Li2BaAs2 [I4/mmm]
functional: r²SCAN
volume: 22 Å³/atom

Ni3Pb2S2 [R-3m]
functional: r²SCAN
volume: 18 Å³/atom
measured: volume 17.51 Å³/atom (diffraction)

SrCaP2Se6 [P21]
functional: HSEsol
volume: 25 Å³/atom

Hg3AlAsTe3 [R3m]
functional: r²SCAN+rVV10
volume: 31 Å³/atom

Li3Pd4In4 [P3m1]
functional: r²SCAN+rVV10
volume: 17 Å³/atom

SrSeO3 [P213]
functional: PBE
volume: 17 Å³/atom
measured: SrSeO3 (P21/m): volume 15.29 Å³/atom (295 K, diffraction)

Ni2SeBr2 [P63/mmc]
functional: r²SCAN+rVV10
volume: 20 Å³/atom

AcHCl2 [P63/mmc]
functional: HSE06
volume: 27 Å³/atom

Na2(OH)I [Cmcm]
functional: PBE
volume: 32 Å³/atom

Na2AuSb [Cmcm]
functional: r²SCAN
volume: 26 Å³/atom
measured: volume 25.62 Å³/atom (diffraction)

SrLuCuFeO5 [P4mm]
functional: r²SCAN+U
volume: 12 Å³/atom

CoGa4 [I4/mmm]
functional: r²SCAN
volume: 17 Å³/atom